| formula | symmetry | system | method | remark | result | observed |
|---|---|---|---|---|---|---|
| AlCdSbS | R3m | - | r2SCAN+rVV10 | doubtful: it includes the strain energy of another functional's geometry | energy of formation -0.57 eV per atom | - |
| Sn2HgPb3S6 | C2/m | - | r²SCAN | - | calculated smallest direct gap 0.564 eV | - |
| B2 AlPt | Pm-3m | - | r²SCAN | - | lattice constant a 3.066 Å; density 12.79 g/cm³; mean distance to the nearest neighbour 2.655 Å; mean distance from Al to its 8 nearest neighbours 2.655 Å | AlPt (P213): density = 12.8 g/cm³ (X-ray) |
| Pt4VMnHf2 | Cmmm | - | r²SCAN | - | density 15.90 g/cm³; mean distance to the nearest neighbour 2.820 Å; lattice constant a 5.785 Å; lattice constant b 7.801 Å; lattice constant c 5.753 Å; mean distance from the Hf site to its 12 nearest neighbours 2.843 Å | - |
| MoNaCsCl6 | P312 | +2.4% biaxial strain parallel to (0001) | HSE06 | - | net moment 0.22 μB per atom | - |
| Ti3MoSi2 | P4/mmm | - | r²SCAN | - | density 5.450 g/cm³; mean distance to the nearest neighbour 2.675 Å; lattice constant a 3.305 Å; lattice constant c 8.249 Å; mean distance from the Si site to its 14 nearest neighbours 2.874 Å | - |
| GePb2Te3 | P-3m1 | - | PBEsol | doubtful | mean electron mass 0.11 electron masses | - |
| Cs2I2S5O | Cm | - | HSE06 | - | highest zone-centre vibration of the computed cell 768.7 cm⁻¹; energy of mixing from CsIO3 and CsIS3 in the R3m structure 29.68 meV/atom | - |
| MgRbSb | P4/nmm | - | PET-OMAD-S (machine-learned potential) | - | volume 33.0 Å³ per atom | - |
| AuNiMoTi | P4mm | - | SevenNet-l3i5 (machine-learned potential) | doubtful: the cell is unstable against strain in DFT | elastic constant C44 41.13 GPa; Poisson's ratio (Hill average) 0.397; longitudinal speed of sound in a polycrystal 4.102 km/s; transverse speed of sound in a polycrystal 1.699 km/s; elastic Debye temperature 230.2 K | - |
| zinc-blende ZnTe | - | under uniaxial strain of -1.2% in the [001] direction | PBEsol | - | volume 27.8 Å³ per atom | unstrained ZnTe (F-43m): volume = 28.22 Å³/atom (diffraction) |
| Zn4CdSe4Te | R3m | pressurized to 2 GPa | Stillinger-Weber (force field) | without LO-TO splitting | top optical phonon 335 cm⁻¹ | - |
| GaAlSrGe2 | I-4m2 | - | r²SCAN | doubtful: it relaxed to a cell whose proportions differ from the given one's by over 8% | bulk modulus 49 GPa | - |
| zinc silicon arsenide | R3m | -1% biaxial strain parallel to (11-20) | HSE12 | - | energy relative to the unstrained cell 1.822 meV/atom; mean in-plane stress, positive in tension -1.378 GPa | - |
| KNaZn2P2 | P-3m1 | - | PBE0-1/3 | - | calculated band gap 3.05 eV | - |
| Ca4Te3O | Pm-3m | - | PBEsol | - | energy of formation -1.60 eV per atom | - |